DFT results

hexagonal BiIn$_{2}$ [No. 194], (11$\bar{2}$0) face, thickness t = 11.0 Å / GGA-PBE / E$_{vac}$ − E$_{F}$: 4.0 eV
hexagonal TaSe$_{2}$ [No. 194], atomically thin sheet, 2-layer stack / r2SCAN+D3(BJ)-ATM+SOC / E$_{vac}$ − E$_{F}$: 5.5 eV [measured: TaSe2 (P63/mmc): work function 5.5 eV (film, 4 layers, in-situ ultraviolet photoemission)]
Ni [Fm-3m], (001) surface, 3.5 Å film / vdW-DF-cx / E$_{vac}$ − E$_{F}$: 5.2 eV [measured: work function 5.22 eV ((001) face)]
trigonal Ga$_{3}$Pt$_{2}$ [No. 164], (0001) face, thickness t = 5.2 Å / GGA-PBE / E$_{vac}$ − E$_{F}$: 4.5 eV
CuSeS [Pca21], (100) surface, 12.0 Å film / GGA-PBE / E$_{vac}$ − E$_{F}$: 5.1 eV
tetragonal AuAg [No. 123], (101) face, thickness t = 14.1 Å / GGA-PBEsol / E$_{vac}$ − E$_{F}$: 4.9 eV
FeCo3B2 [Fmm2], (110) surface, 7.3 Å film / GGA-PBE / E$_{vac}$ − E$_{F}$: 4.6 eV
Sn$_{3}$HfTe$_{4}$S$_{4}$, atomically thin sheet / optB88-vdW / E$_{vac}$ − E$_{F}$: 5.5 eV
cubic ScB$_{12}$ [No. 225], (001) face, thickness t = 3.7 Å / optB88-vdW / E$_{vac}$ − E$_{F}$: 6.2 eV
orthorhombic Ni$_{2}$CoMnB$_{2}$ [No. 42], (110) face, thickness t = 3.6 Å / GGA-PBEsol / E$_{vac}$ − E$_{F}$: 4.5 eV
orthorhombic NiCoSi$_{2}$ [No. 31], (100) face, thickness t = 7.8 Å / GGA-PBEsol / E$_{vac}$ − E$_{F}$: 4.7 eV
WCrSi4 [C2/m], (100) surface, 11.5 Å film / r²SCAN (remark: doubtful) / E$_{vac}$ − E$_{F}$: 4.4 eV
PdAu2 [I4/mmm], (001) surface, 5.9 Å film / GGA-PBE / E$_{vac}$ − E$_{F}$: 5.1 eV
orthorhombic VWO$_{4}$ [No. 65], (100) face, thickness t = 13.2 Å / GGA-PBEsol (remark: not the ground state) / E$_{vac}$ − E$_{F}$: 4.6 eV
TaZrHfS$_{6}$, neutral sulfur vacancy (next to 1 Hf and 2 Ta) in a sheet, 27 atoms per supercell / GGA-PBE / E$_{vac}$ − E$_{F}$: 5.2 eV
LaC2, (001) film, about 13 Å thick, with Ge for the outermost C / PBE+D3(BJ) / E$_{vac}$ − E$_{F}$: 4.9 eV